First-principles data

According to SevenNet-0 (machine-learned potential), Mg3SnO4 (space group Pm-3m, #221) (remark: without LO-TO splitting) has an ω_max(Γ) of 271 cm⁻¹.
According to GFN1-xTB (tight binding), ScB3N4 (space group Imm2) has a calculated bandgap of 0.50 eV.
According to DFT (PBEsol), Li8GeO6 (space group R-3) (+0.8% biaxial strain in the (0001) plane) has an electron band mass of 0.64 mₑ.
According to DFT (PBE), WSiC2 (space group P3m1, #156) (-3% biaxial strain in the (0001) plane) has a calculated bandgap of 0.00 eV.
According to DFT (PBE), ordered Zr0.25Ti0.75Se2 (space group C222, #21) has an electronic DOS in a window of about ±0.4 eV centered on the Fermi energy of 0.401 states/eV per atom.
According to DFT (PBEsol), scandium aluminate (space group I4/mcm, #140) (at 16 GPa) has an electron band mass of 1.08 mₑ.
At the DFT (PBE) level, a two-dimensional crystal of Ga2SSeTe (on the lattice of Sb2SSeTe) shows a mean nearest-neighbour distance of 2.691 Å, a thickness t measured between outermost atomic centres of 6.047 Å and a mean distance between the Ga site and its first-shell neighbors of 2.756 Å.
At the DFT (PBE) level, K2AuGaI6 (space group P4/mmm, #123) shows a ΔE_f of -0.82 eV/atom.
At the DFT (PBE) level, ordered Ge0.5Si0.5O2 (space group C2, #5) (at 12 GPa) shows a D_calc of 3.743 g/cm^3, a mean nearest-neighbour distance of 1.642 Å, a smallest first-neighbour distance of silicon of 1.599 Å, a distance from silicon to the furthest atom in its first coordination sphere of 1.635 Å and a volume strain ε_V of -24.48 %.
At the DFT (PBEsol) level, Hf3Ge3N8 (space group Imm2, #44) shows a cell volume per atom of 11.9 Å^3/atom.
At the PBE+U level, Gd2Ru2RhAl9 (space group Cmcm) shows a cell volume per atom of 17.1 Å^3/atom.
According to DFT (PBE), Sc5InN6 (space group Cmmm, #65) (remark: doubtful) has a direction-averaged hole mass m_h (harmonic mean) of 0.340 mₑ.
According to DFT (PBE), Nb2V2AlB3 (space group P6_3/mmc, #194) has a unit-cell parameter a of 3.170 Å and a unit-cell parameter c of 23.25 Å.
At the DFT (PBEsol) level, PbCaSb4O12 (space group P-31m, #162) (+2% uniaxial strain along [1-100]) shows a calculated bandgap of 2.33 eV.
At the DFT (PBE) level, TaWSe2Te2 (space group P3m1) (remark: doubtful: it includes the strain energy of another functional's geometry) shows a ΔE_f of -0.41 eV/atom.
According to AM05, BaSr2Nb3O9 (space group P-3m1) has a cell volume per atom of 13.2 Å^3/atom.
According to DFT (PBEsol), lead zirconate (space group I4/m, #87) has a direction-averaged hole mass m_h (harmonic mean) of 1.124 mₑ.
According to SevenNet-l3i5 (machine-learned potential), Sc2SnSiO7 (space group Cm, #8) has a lowest Γ-point phonon frequency excluding acoustic modes (imaginary reported as negative) of 70.75 cm⁻¹.
According to DFT (PBE), ordered Pd2Ge0.5Si0.5 (space group P-6m2, #187) (at 1.5 GPa) has an electronic DOS in a window of about ±0.2 eV centered on the Fermi energy of 0.504 states/eV per atom.
At the DFT (PBEsol) level, MnZn (space group Pm-3m, #221) (-1% biaxial strain in the (110) plane) shows a cell volume per atom of 12.5 Å^3/atom. Experimentally, unstrained MnZn (Pm-3m) has a volume of 14.47 Å³/atom (diffraction).
At the DFT (PBEsol) level, cubic calcium titanate (at 1.5 GPa) (remark: without LO-TO splitting) shows an ω_max(Γ) of 600 cm⁻¹.
According to HSE06@PBE, SrCaGe (space group Pnma, #62) has a calculated minimum direct energy gap of 0.885 eV.
At the PBE+SOC level, a two-dimensional crystal of WSSe shows a calculated minimum direct energy gap of 1.540 eV.
According to SevenNet-l3i5 (machine-learned potential), ErNbO4 (space group I-4m2) (-1% biaxial strain in the (001) plane) has an E(ε) − E(0) of 2.267 meV per atom and an average in-plane stress (tensile positive) of -2.421 GPa.
At the optB88-vdW level, CoPdNi (space group P3m1) shows an electronic DOS in a window of about ±0.2 eV centered on the Fermi energy of 1.202 states/eV per atom, a mean magnitude of the group velocity on the Fermi surface of 3.048 10⁵ m/s, a degree of spin polarisation around E_F of -72.46 % and a maximum atom-resolved spin moment of 1.777 Bohr magnetons.
According to PBE+U, KCo4F13 (space group I-4, #82) has a maximum atom-resolved spin moment of 3.190 Bohr magnetons.
According to DFT (PBE), Li2MnCl4 (space group Fmmm, #69) (-1.5% biaxial strain in the (001) plane) has a cell volume per atom of 19.5 Å^3/atom.
At the DFT (PBEsol) level, BeZnTe2 (space group P3m1, #156) shows a C13 of 26.95 GPa, a C33 of 120.4 GPa, a C44 of 24.53 GPa, a Poisson's ratio (Voigt–Reuss–Hill average) of 0.269, a polycrystalline longitudinal elastic wave velocity v_l of 4.139 km s⁻¹ and a polycrystalline shear wave velocity of 2.329 km s⁻¹.
At the DFT (PBEsol) level, BaTiO3 (space group C2221) shows a direction-averaged hole mass m_h (harmonic mean) of 2.094 mₑ.
According to SevenNet-l3i5+D3(BJ) (machine-learned potential), Cs4SnPI3 (space group P-6m2, #187) (+1.5% uniaxial strain along [0001]) has an E(ε) − E(0) of 0.999 meV per atom and a uniaxial stress (tension positive) of 0.388 GPa.
At the GFN1-xTB (tight binding) level, ordered Ge0.375Si0.625 (space group Cm, #8) shows a cell volume per atom of 22.8 Å^3/atom.
According to MACE-MPA-0 (machine-learned potential), WTaIrPt (space group Pmm2, #25) has a lowest Γ-point phonon frequency excluding acoustic modes (imaginary reported as negative) of 56.31 cm⁻¹.